InGa2Al3As6 in P3m1, No. 156 (uniaxial strain ε = -1.6% along [11-20]) was studied in AK13, where its mean electron mass equals 0.20 m_e.

Within PET-OMat-S (machine-learned potential), Ta4NbW5 in P4/mmm, No. 123 is found to have an energy of formation of -0.08 eV/atom.

C4H8N2O2S in P-1, No. 2 was studied in r²SCAN+D4, where its volume equals 9.4 Å³/atom. Measurements on it find a volume of 9.64 Å³/atom (173 K, diffraction).

Within DFT (PBEsol), V4CrRu3 in P4/mmm, No. 123 (in the V4CrFe3 lattice) is found to have a density of states within about 0.2 eV of the Fermi level of 0.897 states/eV per atom.

CuO (cupric oxide) in P3m1, No. 156 was studied in SevenNet-0 (machine-learned potential), where its volume equals 11.6 Å³/atom. Measurements on CuO (C2/c) find a volume of 10.13 Å³/atom (diffraction).

Ba9Ge4O in I4/m, No. 87 (uniaxial strain ε = +1% along [001]) was studied in r2SCAN meta-GGA, where its volume equals 36.4 Å³/atom.

Within rigid-ion Morse (force field), K2NiF4-type calcium orthogermanate in I4/mmm, No. 139 ((100)-plane biaxial strain: +1.5%) is found to have an energy relative to the unstrained cell of 4.638 meV/atom and a mean in-plane stress, positive in tension of 4.118 GPa.

Within DFT (PBEsol), MnFeSi2 in Fm-3m, No. 225 is found to have a bulk modulus of 256 GPa.

Within HSE06 hybrid DFT, ZrNiPdSi2 in I-4m2, No. 119 is found to have a calculated band gap of 0.00 eV.

K2PdF3I in Amm2 was studied in HSE06 hybrid DFT, where its calculated band gap equals 1.72 eV.

C12H12S4 in P21/c, No. 14 (at a pressure of 2 GPa) was studied in rVV10 (remark: doubtful: the cell isn't fully relaxed), where its lowest optical phonon at the zone centre (negative if imaginary) equals 24.08 cm⁻¹.

Within DFT (PBEsol), VTi2Si2C5 in P3m1, No. 156 ((11-20)-plane biaxial strain: +1.5%) is found to have a strain normal to the (11-20) plane of -1.094 %.

Within r2SCAN meta-GGA, Sc4S in Cmce, No. 64 is found to have a density of 3.026 g/cm³, a mean distance to the nearest neighbour of 2.508 Å, a lattice constant a of 6.891 Å, a lattice constant b of 12.19 Å, a lattice constant c of 5.537 Å and a mean distance from the S site to its 6 nearest neighbours of 2.506 Å.

calcite-type manganese carbonate (+2% axial strain along [0001] at fixed cross-section) was studied in DFT (PBEsol), where its largest spin moment on one atom equals 4.462 μB, its energy relative to the unstrained cell equals 1.352 meV/atom and its uniaxial stress, positive in tension equals 2.431 GPa. As measured, unstrained MnCO3 (calcite, R-3c) has an ordered moment of 5 μB (for Mn).

TiHgS2 in R-3m, No. 166 was studied in PET-OMAD-S (machine-learned potential), where its bulk modulus equals 37 GPa.

ZnSbP in R3m, No. 160 was studied in DFT-LDA, where its calculated band gap equals 0.00 eV.

Within HSE06 hybrid DFT, WMo in Fd-3m is found to have a calculated band gap of 0.00 eV.

Within r²SCAN+D3(BJ), NaCoCl3 in Cmc21, No. 36 is found to have a hole mass (harmonic mean over directions) of 4.006 m_e and a largest spin moment on one atom of 2.587 μB.

In2Al3P2Sb3 in R3m, No. 160 was studied in PET-MAD-S 1.6 (machine-learned potential), where its shear modulus (Hill average) equals 27.67 GPa, its Young's modulus (Hill average) equals 71.14 GPa, its elastic constant C11 equals 94.37 GPa, its elastic constant C12 equals 36.13 GPa, its elastic constant C13 equals 31.65 GPa and its elastic constant C33 equals 110.9 GPa.

Pb7S2Se2Te3 in C2/m was studied in PET-OMat-S (machine-learned potential) (remark: without LO-TO splitting), where its top optical phonon equals 171 cm-1.

Sn3GeO8 in Pmmm, No. 47 ((010)-plane biaxial strain: -1%) was studied in DFT (PBEsol), where its mean electron mass equals 0.19 m_e.

In3AsS3 in P21/m, No. 11 was studied in DFT (PBEsol), where its lowest optical phonon at the zone centre (negative if imaginary) equals 34.43 cm⁻¹.

MnCo2Al in Fm-3m, No. 225 ((001)-plane biaxial strain: +0.75%) was studied in PET-OMat-S (machine-learned potential), where its energy relative to the unstrained cell equals 1.188 meV/atom and its mean in-plane stress, positive in tension equals 2.197 GPa.

Ge5Se7 in C2/m, No. 12 (in the Sn5Se7 lattice) was studied in DFT-LDA (remark: doubtful: the average over energy may be far from the value at the Fermi level itself, and can even change the other way), where its density of states within about 0.4 eV of the Fermi level equals 0.392 states/eV per atom.

Within r2SCAN meta-GGA, Sc2Al2B3N7 in Imm2 is found to have a density of 3.499 g/cm³, a mean distance to the nearest neighbour of 1.780 Å, a lattice constant a of 2.907 Å, a lattice constant b of 2.918 Å, a lattice constant c of 30.71 Å and a mean distance from the Sc site to its 4 nearest neighbours of 2.036 Å.

C2H6Cl5TaSe in Cmc21, No. 36 was studied in r²SCAN+rVV10, where its hole mass (harmonic mean over directions) equals 3.988 m_e.

Within HSE06 hybrid DFT, WC-type ruthenium monoboride is found to have a density of states within about 0.2 eV of the Fermi level of 0.200 states/eV per atom and a mean Fermi velocity of 8.819 10⁵ m/s.

Hg4SnS5 in R-3m was studied in DFT (PBEsol), where its volume equals 20.9 Å³/atom.

Within SevenNet-0 (machine-learned potential), BaMg2P2O8 in P-3 (-3% biaxial strain in the (0001) plane, other dimensions held) is found to have an energy relative to the unstrained cell of 14.59 meV/atom and a mean in-plane stress, positive in tension of -5.294 GPa.

Within r2SCAN meta-GGA, SnGeSeTe in R-3m, No. 166 (R-3m chemical order, 12% hetero-pairs) is found to have a density of 6.128 g/cm³, a mean distance to the nearest neighbour of 2.956 Å, a lattice constant a of 4.240 Å and a lattice constant c of 83.10 Å.

Within HSEsol, HfTa2W8 in C2/m is found to have a density of states within about 0.4 eV of the Fermi level of 0.414 states/eV per atom.

Within HSE06 hybrid DFT, H8N2ClF in F-43m, No. 216 (at a pressure of 5 GPa) is found to have a calculated smallest direct gap of 7.864 eV and a hole mass (harmonic mean over directions) of 1.621 m_e.